Calculated properties

| Formula | Space group | System | experimental value | Functional | Remark | Result |
|---|---|---|---|---|---|---|
| InS | Pnnm | - | formation enthalpy = -133.9 kJ/mol (298 K) | DFT-PBEsol | - | formation energy per atom -0.53 eV/atom |
| cubic BaZrO$_3$ | - | - | volume = 14.73 Å³/atom (diffraction) | optB88-vdW | - | cell volume per atom 15.1 Å3/atom |
| CoIrAl2 | P4/mmm | 2 + 2 superlattice | - | DFT-PBEsol | doubtful: the average over energy may be far from the value at the Fermi level itself, and can even change the other way | DOS within ~0.4 eV of E$_F$ 0.330 states/eV per atom |
| Ti$_2$Mn | I4/mmm | - | - | TPSS | - | cell volume per atom 14.2 Å3/atom |
| AgIn$_3$SbAsSe$_2$ | Pmm2 | 3:3 superlattice | - | DFT-PBEsol | - | formation energy per atom -0.23 eV/atom |
| Ag2SnAsP | P2/m | 1 + 1 superlattice | - | OFR2 | - | calculated bandgap 0.00 eV |
| AlAg | P$\bar{6}$m2 | 3:3 superlattice | - | PET-MAD-S 1.6 (machine-learned potential) | - | VRH shear modulus G 20.53 GPa; Young's modulus E in the Hill approximation 57.24 GPa; Poisson's ratio from the Hill-averaged bulk and shear moduli 0.394; speed of sound (longitudinal, polycrystalline) 4.177 km/s; v$_t$ (polycrystal) 1.749 km/s; Debye characteristic temperature from elastic data 230.5 K |
| MgIrZn | Amm2 | - | - | DFT (LDA) | - | DOS within ~0.4 eV of E$_F$ 0.284 states/eV per atom |
| LiLa2AuO2TeS | Pm | 2 + 2 superlattice | - | DFT-r2SCAN | - | m$_h$* (harmonic average over directions) 0.540 m0 |
| Sc4SbAsS2 | R-3m | 2 + 2 superlattice | - | vdW-DF2 | doubtful: it includes the strain energy of another functional's geometry | formation energy per atom -1.53 eV/atom |
| CuAu-type CuInS$_2$ | - | - | CuInS2 (I-42d): volume = 21.20 Å³/atom (diffraction) | BEEF-vdW | - | cell volume per atom 22.3 Å3/atom |
| MgMnSe$_2$ | P4/nmm | 4:4 superlattice | - | PBEsol+SOC | not the ground state | total magnetic moment per atom 1.21 μ_B/atom |
| ZrNbC | P-3m1 | 2 + 2 superlattice | - | PBEsol+DMFT | - | maximum long-time d-shell magnetic moment in the paramagnetic phase 0.067 Bohr magnetons; largest instantaneous d-shell magnetic moment 1.676 Bohr magnetons; quasi-particle mass in units of the bare band mass 1.031 |
| Zn2STe | I-42d | - | - | PET-OMat-S (machine-learned potential) | - | cell volume per atom 24.5 Å3/atom |
| Ni$_2$Al | I4/mcm | - | - | vdW-DF3-opt1 | - | DOS within ~0.4 eV of E$_F$ 0.733 states/eV per atom |
| CoNiAu$_2$Cu$_2$In$_2$ | Pmmm | 2:2 superlattice | - | DFT-PBEsol | not the ground state | total magnetic moment per atom 0.08 μ_B/atom |
| TaTiSi4 | P2/c | 2 + 2 superlattice | - | DFT-r2SCAN | - | average distance from Ti to its 10 nearest neighbors 2.677 angstrom; average distance from Ta to its 10 nearest neighbors 2.699 angstrom |
| LaAuCuGaSn | P4/nmm | 1:1 superlattice | - | DFT-r2SCAN | doubtful: it includes the strain energy of another functional's geometry | formation energy per atom -0.61 eV/atom |
| LuScH2Br4 | #164 | 2/2 superlattice | - | vdW-DF-C09 | - | m$_h$* (harmonic average over directions) 1.804 m0 |
| Ga4S2SeTe | P3m1 | 1/1 superlattice | - | rev-vdW-DF2 | - | formation energy per atom -0.54 eV/atom |
| Mo$_2$Ni$_3$Pt$_3$ | R$\bar{3}$m | 1:1 superlattice | - | PBEsol+SOC | doubtful | largest on-site spin moment 0.664 Bohr magnetons |
| BaCaAg4 | Pmmm | 1 + 1 superlattice | - | DFT-PBEsol | - | DOS within ~0.4 eV of E$_F$ 0.406 states/eV per atom |
| CrSCl | - | sheet | - | TM | - | largest on-site spin moment 2.967 Bohr magnetons |
| Co$_2$TiSi$_2$ | I4/mmm | - | - | BEEF-vdW | - | cell volume per atom 12.8 Å3/atom |